First-principles data

When unstrained Na (Im-3m) is measured, the volume is 37.71 Å³/atom (5 K, diffraction). With PET-MAD-S 1.6 (machine-learned potential), we obtain for Na (Im-3m) (-0.5% biaxial strain in the (110) plane) a volume per atom of 37.4 Å³/atom.